Computed values

1. LiGa (Fd-3m): DFT-PBEsol (remark: doubtful) lattice constant a 6.153 Å, mean distance to the nearest neighbour 2.664 Å; vs measured: a = 6.15 Å (NaTl type, 300 K)
2. 2H-silicon carbide: BLYP electron effective mass 0.39 electron masses; vs measured: SiC (phase not stated): electron mass = 0.6 m_e
3. TiS2 (P-3m1): PBE+D3(BJ) volume 17.9 Å³ per atom; vs measured: volume = 19.14 Å³/atom (diffraction)
4. Hf9Mn8Ni3 (I4/m): DFT-PBE lattice constant a 9.862 Å, lattice constant c 6.344 Å
5. famatinite Cu3SbS4, +0.75% isotropic strain within the (001) plane: DFT-r2SCAN strain normal to the (001) plane -0.991 %
6. GaN, sheet: PBEsol+D3(BJ) hole mass (harmonic mean over directions) 1.191 m_e
7. ordered InSe0.5S0.5 (P-6m2): DFT (LDA) (remark: doubtful: it includes the strain energy of another functional's geometry) formation energy -0.57 eV per atom
8. HfZrTa2Si4 (Pm): DFT-PBEsol formation energy -0.72 eV per atom
9. RuGe2 (Fm-3m): PET-OMat-S (machine-learned potential) longitudinal speed of sound in a polycrystal 4.399 km/s, transverse speed of sound in a polycrystal 1.646 km/s, elastic Debye temperature 214.3 K
10. molybdenum diselenide, sheet, strained +0.5% along both in-plane axes: HSE06@PBE electron affinity 3.56 eV
11. ordered GaTe0.5Se0.5 (P-3m1), +1% isotropic strain within the (0001) plane: MACE-MPA-0+D3(BJ) (machine-learned potential) energy relative to the unstrained cell 1.399 meV/atom, mean in-plane stress, positive in tension 0.817 GPa
12. K2TaNbO6 (Fm-3m), external pressure of 5 GPa: DFT-r2SCAN volume 12.6 Å³ per atom
13. Sr2Ca2Sb2O (Imm2): DFT-PBEsol hole mass (harmonic mean over directions) 0.263 m_e, shear modulus (Hill average) 28.62 GPa, Young's modulus (Hill average) 70.59 GPa
14. Ti2NbN3 (P-3m1), +2.4% biaxial strain in the (0001) plane, other dimensions held: DFT-PBE calculated band gap 0.00 eV
15. InGa3Te4 (P3m1), -0.8% biaxial strain in the (0001) plane: PBE+D3(BJ) strain normal to the (0001) plane 0.564 %
16. ordered Hg0.5Cd0.5S (P3m1): DFT (LDA) elastic constant C44 13.41 GPa